How well do first-principles methods describe KHgI3 (Pna21)?

Volume
- measured: 46.80 Å³/atom (diffraction)
- calculated, r2SCAN+rVV10: 40.58 Å³/atom